{"formula": "ZrTe₂ (zirconium ditelluride)", "sg": "P3̄m1, #164", "case": "two-dimensional (2D) nanosheet, 1L", "xc": "PBE+D3(BJ)", "near-Fermi-level density of states (DOS, window half-width ≈ 0.2 eV) [states/eV per atom]": 0.340}
{"formula": "CdZnSSe", "sg": "P3m1", "case": "(11-20) surface, 4.1 Å film", "xc": "DFT (PBE)", "calculated band gap [eV]": 2.49, "measured": "Cd0.5Zn0.5S0.5Se0.5 (wurtzite, P63mc): band gap = 2.43 eV (film, 300 K, optical transmission)"}
{"formula": "TiLaKO₄ (100)", "sg": "P4/nmm, #129", "case": "9.5 Å slab", "xc": "DFT (PBEsol)", "calculated E_g^dir [eV]": 2.582, "measured": "bulk TiLaKO4 (P4/nmm): band gap = 4.09 eV (powder)"}
{"formula": "Si₃Sn₂C", "sg": "P321, #150", "xc": "SevenNet-l3i5 (machine-learned potential)", "S-wave velocity of the polycrystalline material [km s⁻¹]": 2.145, "elastic Debye temperature θ_D [K]": 260.9}
{"formula": "MgZnSe2", "sg": "R3m", "xc": "r2SCAN meta-GGA", "electron effective mass [m₀]": 0.16}
{"formula": "PbZnPdRu", "sg": "P4mm, #99", "xc": "MACE-MPA-0 (machine-learned potential)", "formation energy per atom [eV atom⁻¹]": 0.03}
{"formula": "HfSSe", "sg": "P3m1", "case": "sheet, 1 layer", "xc": "HSE06 hybrid DFT", "calculated band gap [eV]": 1.44}
{"formula": "w-aluminum nitride (101̄0)", "case": "13.5 Å slab", "xc": "DFT (PBEsol)", "electron affinity χ [eV]": 3.14, "measured": "AlN (P63mc): electron affinity = 1.9 eV"}
{"formula": "Ti₂OS₂ (112̄0)", "sg": "P6̄m2, #187", "case": "5.0 Å slab", "xc": "DFT (PBE)", "remark": "doubtful: it includes the strain energy of another functional's geometry", "E_surf [J/m²]": 0.84}
{"formula": "MoW₂Ta (010)", "sg": "Cmm2, #35", "case": "11.3 Å slab", "xc": "DFT-LDA", "calculated band gap [eV]": 0.00}
{"formula": "HfCoNiSi2", "sg": "C2/m", "case": "Au substituting for Co, 1 in 6", "xc": "r2SCAN meta-GGA", "near-Fermi-level density of states (DOS, window half-width ≈ 0.4 eV) [states/eV per atom]": 0.416, "electron spin polarization in an energy window around E_F [%]": -4.36, "largest local spin magnetic moment μ_spin [Bohr magnetons]": 0.965}
{"formula": "PtBa₂H₆", "sg": "Cmce, #64", "xc": "HSE06 hybrid DFT", "calculated band gap [eV]": 2.58}